Mg3Hg (R32): calculated and measured properties

### Volume
| source | value | notes |
|---|---|---|
| measured | 21.68 Å³/atom | diffraction |
| r2SCAN meta-GGA | 21.6 Å³/atom | calculated |